Simulation summary

Ga2AlSb3 (space group I-4m2); vdW-DF-cx; C33: 77.72 GPa; C44: 36.81 GPa; Poisson's ratio (Hill): 0.260; Vickers hardness predicted by an empirical model: 4.405 GPa; longitudinal sound velocity v<sub>l</sub> (polycrystalline): 4.262 km s⁻¹; polycrystalline shear wave velocity: 2.426 km s⁻¹
Ge3Si3N8 (space group R3); DFT (PBEsol); C33: 468.0 GPa; C44: 105.8 GPa
ordered W<sub>0.75</sub>Mo<sub>0.25</sub>O<sub>2</sub> (space group P-6m2, No. 187); rVV10; C33: 67.45 GPa; C44: 11.94 GPa; Poisson's ratio (Hill): 0.271
NbAlBa<sub>2</sub>O<sub>6</sub> (space group P4/mmm, No. 123), in the unit cell of Ba<sub>2</sub>FeNbO<sub>6</sub>; DFT (PBEsol); C33: 173.2 GPa; C44: 112.9 GPa
wurtzite InP (space group P63mc); DFT (PBEsol); C33: 132.1 GPa; C44: 26.66 GPa; Poisson's ratio (Hill): 0.295; Vickers hardness predicted by an empirical model: 4.858 GPa; longitudinal sound velocity v<sub>l</sub> (polycrystalline): 4.806 km s⁻¹; polycrystalline shear wave velocity: 2.592 km s⁻¹; vs lab value: InP (F-43m): Poisson's ratio 0.292 (isotropic average of measured elastic constants); InP (zincblende, F-43m): Knoop hardness 401 kgf/mm², or 3.93 GPa, longitudinal speed of sound 5.13 km/s (300 K), transverse speed of sound 3.103 km/s (300 K, one of two shear modes)
D022 NbAl3 (space group I4/mmm); DFT (PBEsol); C33: 284.8 GPa; C44: 110.2 GPa; Poisson's ratio (Hill): 0.176; longitudinal sound velocity v<sub>l</sub> (polycrystalline): 7.814 km s⁻¹; polycrystalline shear wave velocity: 4.901 km s⁻¹; Debye temperature from elastic constants: 642.3 K
ordered ZnS<sub>0.5</sub>Se<sub>0.5</sub> (space group P4/mmm, No. 123); DFT (LDA); C33: 158.0 GPa; C44: 47.94 GPa
BiLiGe<sub>2</sub>O<sub>6</sub> (space group P4/mmm, No. 123); DFT (PBE); C33: 258.1 GPa; C44: 99.47 GPa; Poisson's ratio (Hill): 0.273; longitudinal sound velocity v<sub>l</sub> (polycrystalline): 6.519 km s⁻¹; polycrystalline shear wave velocity: 3.643 km s⁻¹; Debye temperature from elastic constants: 544.0 K
ordered Al<sub>0.5</sub>Ga<sub>0.5</sub>N (space group R3m, No. 160); DFT (PBE); C33: 395.6 GPa; C44: 94.72 GPa
wurtzite BSb; DFT (PBE); C33: 254.0 GPa; C44: 71.16 GPa; Poisson's ratio (Hill): 0.163; Vickers hardness predicted by an empirical model: 12.97 GPa; longitudinal sound velocity v<sub>l</sub> (polycrystalline): 5.964 km s⁻¹; polycrystalline shear wave velocity: 3.784 km s⁻¹
SnCaO<sub>2</sub>S (space group P4/mmm, No. 123), in the unit cell of CaTiO<sub>2</sub>S; DFT (PBE); C33: 234.4 GPa; C44: 34.66 GPa; Poisson's ratio (Hill): 0.315; longitudinal sound velocity v<sub>l</sub> (polycrystalline): 7.411 km s⁻¹; polycrystalline shear wave velocity: 3.849 km s⁻¹; Debye temperature from elastic constants: 519.8 K
Pb<sub>5</sub>InY<sub>2</sub> (space group I4/mmm, No. 139); r2SCAN+SOC; C33: 66.36 GPa; C44: 21.81 GPa; Poisson's ratio (Hill): 0.383; longitudinal sound velocity v<sub>l</sub> (polycrystalline): 2.724 km s⁻¹; polycrystalline shear wave velocity: 1.185 km s⁻¹; Debye temperature from elastic constants: 131.4 K
AgGaTe2 (space group I-42d); PBE+D3; C33: 56.77 GPa; C44: 21.49 GPa; Poisson's ratio (Hill): 0.346; longitudinal sound velocity v<sub>l</sub> (polycrystalline): 3.410 km s⁻¹; polycrystalline shear wave velocity: 1.654 km s⁻¹; Debye temperature from elastic constants: 176.4 K; vs lab value: longitudinal speed of sound 2.99 km/s, Debye temperature 212 K (chalcopyrite)
ZrNbB4 (space group P6/mmm), on the lattice of TiNbB4; DFT (r2SCAN); C33: 633.8 GPa; C44: 343.9 GPa; Poisson's ratio (Hill): 0.194; longitudinal sound velocity v<sub>l</sub> (polycrystalline): 10.44 km s⁻¹; polycrystalline shear wave velocity: 6.435 km s⁻¹; Debye temperature from elastic constants: 1021 K
CuAu-ordered In<sub>0.5</sub>Ga<sub>0.5</sub>P; DFT (PBEsol); C33: 113.4 GPa; C44: 52.28 GPa
SnNiAg (space group I4/mmm, No. 139); DFT (PBEsol); C33: 185.2 GPa; C44: 48.08 GPa; Poisson's ratio (Hill): 0.357
Sr<sub>2</sub>CsAsCl<sub>2</sub> (space group P-6m2, No. 187); DFT (PBEsol); C33: 51.60 GPa; C44: 11.66 GPa; Poisson's ratio (Hill): 0.285; longitudinal sound velocity v<sub>l</sub> (polycrystalline): 3.392 km s⁻¹; polycrystalline shear wave velocity: 1.861 km s⁻¹; Debye temperature from elastic constants: 192.2 K
SrCaSn2O6 (space group P4/mmm); DFT (PBE); C33: 284.9 GPa; C44: 70.67 GPa; Poisson's ratio (Hill): 0.260; longitudinal sound velocity v<sub>l</sub> (polycrystalline): 6.765 km s⁻¹; polycrystalline shear wave velocity: 3.855 km s⁻¹; Debye temperature from elastic constants: 534.1 K
ordered In<sub>0.5</sub>Al<sub>0.5</sub>Sb (space group P-4m2, No. 115); DFT (PBEsol); C33: 69.15 GPa; C44: 31.56 GPa; Poisson's ratio (Hill): 0.283; Vickers hardness predicted by an empirical model: 3.704 GPa; longitudinal sound velocity v<sub>l</sub> (polycrystalline): 4.016 km s⁻¹; polycrystalline shear wave velocity: 2.209 km s⁻¹
ordered GaSe<sub>0.5</sub>S<sub>0.5</sub> (space group P-6m2, No. 187); r2SCAN+D4; C33: 33.36 GPa; C44: 8.67 GPa; Poisson's ratio (Hill): 0.241
CdS (space group P63mc), on the lattice of CdSe; DFT (r2SCAN); C33: 64.72 GPa; C44: 17.22 GPa; Poisson's ratio (Hill): 0.253; longitudinal sound velocity v<sub>l</sub> (polycrystalline): 3.744 km s⁻¹; polycrystalline shear wave velocity: 2.154 km s⁻¹; Debye temperature from elastic constants: 231.8 K; vs lab value: unstrained CdS (P63mc): C44 15 GPa, transverse speed of sound 1.8 km/s (300 K), Debye temperature 219 K; unstrained CdS (hexagonal, P63mc): Poisson's ratio 0.38 (polycrystal, 293 K); unstrained CdS (hexagonal, class 6mm, P63mc): C33 93.8 GPa; unstrained CdS (wurtzite, P63mc): longitudinal speed of sound 4.24 km/s
Al4TeSe2S (space group P3m1), on the lattice of Ga4TeSe2S; r2SCAN+D3(BJ); C33: 46.90 GPa; C44: 11.86 GPa; Poisson's ratio (Hill): 0.253
NbCs<sub>3</sub>O<sub>8</sub> (space group I-42m, No. 121); DFT (PBE); C33: 30.65 GPa; C44: 7.95 GPa; Poisson's ratio (Hill): 0.321; longitudinal sound velocity v<sub>l</sub> (polycrystalline): 2.967 km s⁻¹; polycrystalline shear wave velocity: 1.522 km s⁻¹; Debye temperature from elastic constants: 186.7 K
AlGaY<sub>2</sub>N<sub>4</sub> (space group P3m1, No. 156); DFT (PBE); C33: 188.6 GPa; C44: 32.19 GPa
GaInCu<sub>2</sub>O<sub>4</sub> (space group P-3m1, No. 164); PBE+U; C33: 354.3 GPa; C44: 19.47 GPa; Poisson's ratio (Hill): 0.360; longitudinal sound velocity v<sub>l</sub> (polycrystalline): 5.433 km s⁻¹; polycrystalline shear wave velocity: 2.544 km s⁻¹; Debye temperature from elastic constants: 363.8 K
K3NaSe2O8 (space group P-3m1), on the lattice of K3NaS2O8; DFT (PBEsol); C33: 113.3 GPa; C44: 19.57 GPa; Poisson's ratio (Hill): 0.280; longitudinal sound velocity v<sub>l</sub> (polycrystalline): 4.845 km s⁻¹; polycrystalline shear wave velocity: 2.677 km s⁻¹; Debye temperature from elastic constants: 363.9 K
GeSi<sub>5</sub> (space group P3m1, No. 156), in the unit cell of SnSi<sub>5</sub>; DFT (PBEsol); C33: 147.3 GPa; C44: 51.02 GPa; Poisson's ratio (Hill): 0.149; longitudinal sound velocity v<sub>l</sub> (polycrystalline): 7.145 km s⁻¹; polycrystalline shear wave velocity: 4.587 km s⁻¹; Debye temperature from elastic constants: 533.8 K
GaIn<sub>3</sub>P<sub>2</sub>As<sub>2</sub> (space group R3m, No. 160); DFT (r2SCAN); C33: 130.4 GPa; C44: 30.27 GPa; Poisson's ratio (Hill): 0.275; Vickers hardness predicted by an empirical model: 5.239 GPa; longitudinal sound velocity v<sub>l</sub> (polycrystalline): 4.702 km s⁻¹; polycrystalline shear wave velocity: 2.619 km s⁻¹
TiSiC2 (space group P3m1); DFT (PBEsol); C33: 361.4 GPa; C44: 45.39 GPa; Poisson's ratio (Hill): 0.316; longitudinal sound velocity v<sub>l</sub> (polycrystalline): 9.127 km s⁻¹; polycrystalline shear wave velocity: 4.738 km s⁻¹; Debye temperature from elastic constants: 698.1 K
Ga4Se3S (space group P3m1); PBE+D3(BJ); C33: 36.36 GPa; C44: 10.51 GPa; Poisson's ratio (Hill): 0.241
SiO<sub>2</sub> (space group R32, No. 155); DFT (LDA); C33: 226.1 GPa; C44: 39.52 GPa; Poisson's ratio (Hill): 0.334; longitudinal sound velocity v<sub>l</sub> (polycrystalline): 6.435 km s⁻¹; polycrystalline shear wave velocity: 3.215 km s⁻¹; Debye temperature from elastic constants: 430.4 K; vs lab value: SiO2 (amorphous): longitudinal speed of sound 5968 m/s (293 K), Debye temperature 495 K (from elastic constants, low-temperature limit); SiO2 (amorphous, fused quartz): transverse speed of sound 3758 m/s (298 K); SiO2 (amorphous, vitreous): Poisson's ratio 0.17 (298 K)
ordered Na<sub>0.5</sub>Li<sub>0.5</sub>Cl (space group P4/mmm, No. 123); DFT (PBE); C33: 50.83 GPa; C44: 16.08 GPa; Poisson's ratio (Hill): 0.244; longitudinal sound velocity v<sub>l</sub> (polycrystalline): 4.904 km s⁻¹; polycrystalline shear wave velocity: 2.854 km s⁻¹; Debye temperature from elastic constants: 345.2 K